Computed values

r2SCAN+D3(BJ) run on (0 1 0) CuBiO2 surface in C2/m, No. 12, slab thickness = 7.2 Å finished: ionisation energy = 4.52 eV
DFT-PBEsol run on (11-20) CaCdPH surface in P63mc, No. 186, slab thickness = 4.2 Å finished: ionisation energy = 4.79 eV
DFT-PBEsol run on RbAgS3, film with its surfaces parallel to the (001) planes, thickness t ≈ 10 Å (ordered-cell indices) finished: ionisation energy = 4.62 eV
DFT-HSE06 run on (1 0 0) germanium dioxide surface in Pnma, No. 62, slab thickness = 7.2 Å finished: ionisation energy = 7.62 eV
DFT-r2SCAN run on (1 1 0) tetragonal silver indium selenide surface, slab thickness = 10.7 Å finished: ionisation energy = 5.88 eV
DFT (LDA) run on Ag2CdGeSe3Te in Cm, (010) surface, 16.8 Å film finished: ionisation energy = 5.62 eV
r2SCAN+D3(BJ) run on ZrSe2 in P63mc, sheet, 1 layer finished: ionisation energy = 5.98 eV; vs experiment: ZrSe2 (P-3m1): ionisation energy = 6.12 eV (single crystal, (001) face, photoemission)
r2SCAN+rVV10 run on (1 0 0) Cu2AlBS4 surface in I-4, No. 82, slab thickness = 5.1 Å (remark: doubtful: the cells may differ in a second way, such as a distortion that only some of them made, so their differences needn't come from the stated change) finished: ionisation energy = 5.46 eV
r2SCAN+rVV10 run on (0 1 0) Pb4SnS3Se2 surface in Cm, No. 8, slab thickness = 8.4 Å finished: ionisation energy = 4.70 eV
DFT-PBEsol run on Cs2TiF6 in Fm-3m, (110) surface, 9.5 Å film finished: ionisation energy = 8.28 eV
DFT-r2SCAN run on W3S4Te2 in Cm, No. 8, two-dimensional (2D) nanosheet, 1 monolayer (remark: doubtful) finished: ionisation energy = 4.78 eV
DFT-PBEsol run on (0 1 0) MgCd2O3 surface in Cc, No. 9, slab thickness = 5.2 Å finished: ionisation energy = 5.63 eV
DFT-r2SCAN run on (1 0 0) Ba2UCuO6 surface in I4/m, No. 87, slab thickness = 11.4 Å finished: ionisation energy = 4.69 eV
rVV10 run on tin monosulfide in Cmc21, No. 36, two-dimensional (2D) nanosheet, thickness of 5 layers finished: ionisation energy = 4.68 eV; vs experiment: SnS (Pnma): ionisation energy = 4.71 eV (single crystal, 300 K, XPS)
r2SCAN+SOC run on SnGeBi4Te8, Sb substituting for Bi (site 1 of 2) in a sheet, 25% Sb finished: ionisation energy = 4.97 eV
WC run on marrite (AgPbAsS3), (0 0 1) facet, slab thickness = 7.3 Å finished: ionisation energy = 5.02 eV
HSE12 run on (1 1 0) CoAsO4 surface in Imma, No. 74, slab thickness = 6.0 Å finished: ionisation energy = 8.20 eV
DFT-PBEsol run on HgGeSe in Pmn21, (110) surface, 13.3 Å film finished: ionisation energy = 4.66 eV
HISS run on MoSSe, antimony atom occupying a selenium lattice site (Sb_Se) in a sheet, site fraction 1/12 (remark: doubtful) finished: ionisation energy = 6.04 eV
LDA+U run on chalcopyrite CuGaSe2 in I-42d, (110) surface, 7.9 Å film finished: ionisation energy = 5.76 eV
DFT-r2SCAN run on (0 1 0) MgHgS2 surface in Pna21, No. 33, slab thickness = 8.1 Å finished: ionisation energy = 6.41 eV
HISS+SOC run on (1 0 0) LaCoN3 surface in P-1, No. 2, slab thickness = 8.1 Å finished: ionisation energy = 3.59 eV
PBEsol+D3(BJ) run on (0 1 0) Bi5Sb7 surface in Cm, No. 8, slab thickness = 6.6 Å finished: ionisation energy = 4.57 eV
HISS run on (11-20) Rb3Na2AuSb2 surface in R-3m, No. 166, slab thickness = 11.5 Å finished: ionisation energy = 2.97 eV
HSEsol run on SrIn2SnO6, film with its surfaces parallel to the (11-20) planes, thickness t ≈ 11 Å (ordered-cell indices) finished: ionisation energy = 7.55 eV
PBEsol+D3 run on (11-20) PbCdSnS3 surface in P3m1, No. 156, slab thickness = 4.0 Å finished: ionisation energy = 4.99 eV
DFT-PBEsol run on (0 0 1) Ba5P4 surface in Cmce, No. 64, slab thickness = 12.5 Å finished: ionisation energy = 2.07 eV
DFT (LDA) run on (10-10) strontium telluride surface in P63/mmc, No. 194, slab thickness = 8.0 Å finished: ionisation energy = 5.35 eV
HSEsol run on (0 0 1) cesium bromodiiodide surface in Pnma, No. 62, slab thickness = 4.8 Å finished: ionisation energy = 6.80 eV
DFT-r2SCAN run on (11-20) Cs2AgAuTe2 surface in P-6m2, No. 187, slab thickness = 9.5 Å finished: ionisation energy = 4.16 eV
DFT-HSE06 run on (0 0 1) YAgSSe surface in P21, No. 4, slab thickness = 13.0 Å finished: ionisation energy = 6.59 eV
SCAN+rVV10 run on (1 0 0) CuHg2BS4 surface in I-4, No. 82, slab thickness = 13.6 Å finished: ionisation energy = 5.84 eV